DFT results

Task: estimate the r2SCAN meta-GGA result for rhombohedral Si3GeO8 [R-3].
Answer: calculated E_gap 3.71 eV

Q: What does HSE06 hybrid DFT give for NiAs-type TiSe [P63/mmc] (-2% biaxial strain in the (11-20) plane)?
A: The calculated E_gap is 0.00 eV.

Task: estimate the DFT (PBEsol) result for ScAl2N3 [P-6m2].
Answer: calculated E_gap 2.30 eV

Q: What does optB88-vdW give for VNiPt2 [P4/mmm]?
A: The calculated E_gap is 0.00 eV.

Q: What does DSH give for BaSrZrS4 [P21/m] (on the lattice of BaSrTiS4)?
A: The calculated E_gap is 3.89 eV.

Task: estimate the r2SCAN0 result for monoclinic Li2YSbTe2Se2 [P2/m].
Answer: calculated E_gap 1.86 eV

Q: What does HSE06 hybrid DFT give for monoclinic NaHClBr [Cm] (+0.75% biaxial strain parallel to (100))?
A: The calculated E_gap is 5.67 eV.

Task: estimate the r2SCAN meta-GGA result for hexagonal gallium arsenide (GaAs) [P6_3/mmc] (at the lattice parameters of AlAs).
Answer: calculated E_gap 0.00 eV
Measurements on unstrained GaAs (sphalerite, F-43m) find a band gap of 1.43 eV (at Γ).

Q: What does RS-DDH give for hexagonal zirconium disulfide (ZrS2) [P6_3mc] (-4.5% biaxial strain parallel to (0001))?
A: The calculated E_gap is 1.07 eV.
As measured, unstrained ZrS2 (P-3m1) has a band gap of 1.82 eV.

Task: estimate the evGW@r2SCAN result for alpha-silicon nitride [P31c] ([0001]–[11-20] shear strain: +6.75%).
Answer: calculated E_gap 6.63 eV
Experimentally, unstrained Si3N4 (P31c) has an optical gap of 5.6 eV (powder, diffuse reflectance edge).

Q: What does HSE06 hybrid DFT give for cubic indium vanadate (InVO4) [F-43m]?
A: The calculated E_gap is 5.48 eV.

Q: What does HISS give for hexagonal ScHfSnN [P-6m2]?
A: The calculated E_gap is 0.00 eV.

Q: What does HSE06 hybrid DFT give for tetragonal HfAgSn2 [P4/mmm]?
A: The calculated E_gap is 0.00 eV.

Task: estimate the r2SCAN meta-GGA result for tetragonal HfNi2Si2 [I4/mmm] (P = 20 GPa).
Answer: calculated E_gap 0.00 eV

Q: What does HSE12 give for CaGa3Al4 [P4/mmm] (on the lattice of SrGa3Al4)?
A: The calculated E_gap is 0.00 eV.

Task: estimate the HSE06 hybrid DFT result for WVSiGe [Pmm2] (on the lattice of WTiSiGe).
Answer: calculated E_gap 0.00 eV

Q: What does rev-vdW-DF2 give for rhombohedral gallium(II) sulfide (GaS) [R-3m]?
A: The calculated E_gap is 1.32 eV.
In experiments on GaS (3-layer polytype, R-3m), the band gap is 2.55 eV (film, room-temperature photoluminescence).

Task: estimate the HSE06 hybrid DFT result for tetragonal PdCuAsS [P4/nmm].
Answer: calculated E_gap 0.00 eV

Q: What does HSE06 hybrid DFT give for rhombohedral Na3LuI6 [R3]?
A: The calculated E_gap is 4.66 eV.

Task: estimate the r2SCAN+SOC result for BeCd3S4 [I-42m] (on the lattice of BeCd3Se4).
Answer: calculated E_gap 1.71 eV

Task: estimate the DFT (PBEsol) result for orthorhombic Na2AgAs [Cmcm] (at the lattice parameters of Na2AgSb).
Answer: calculated E_gap 0.55 eV

Task: estimate the B3LYP result for tetragonal SnCd4Se5 [I-4] (+2% biaxial strain parallel to (001)).
Answer: calculated E_gap 2.23 eV

Q: What does r2SCAN0 give for orthorhombic Sn3ZnO4 [Amm2] (-3% biaxial strain parallel to (001), zero out-of-plane strain)?
A: The calculated E_gap is 1.86 eV.

Task: estimate the MGGAC result for greenockite (cadmium sulfide) (under uniaxial strain of -1% in the [0001] direction).
Answer: calculated E_gap 2.25 eV
Experiment gives unstrained CdS (wurtzite, P63mc) a band gap of 2.42 eV (at Γ).

Task: estimate the revTPSS result for hexagonal MgZr2C [P6_3/mmc].
Answer: calculated E_gap 0.00 eV

Q: What does HSE06 hybrid DFT give for tetragonal potassium aluminate (KAlO2) [P4_12_12]?
A: The calculated E_gap is 5.57 eV.

Task: estimate the WC result for orthorhombic Nb4AgPd [Cmmm].
Answer: calculated E_gap 0.00 eV

Q: What does r2SCAN+rVV10 give for rhombohedral GeSb2S4 [R-3m]?
A: The calculated E_gap is 0.59 eV.

Task: estimate the HSE06 hybrid DFT result for PbTi2SnO6 [Amm2] (+2.4% biaxial strain in the (001) plane).
Answer: calculated E_gap 2.30 eV

Q: What does HSE06 hybrid DFT give for monoclinic Ti2HgI2Br2 [C2/m] (remark: doubtful: it relaxed to a cell whose proportions differ from the given one's by over 8%)?
A: The calculated E_gap is 0.50 eV.

Q: What does evGW@r2SCAN give for K3GeSe3 [C2/m] (-1.2% biaxial strain in the (010) plane)?
A: The calculated E_gap is 4.16 eV.

Q: What does DFT-LDA give for orthorhombic Cd5MgS4Se2 [Pmm2]?
A: The calculated E_gap is 1.03 eV.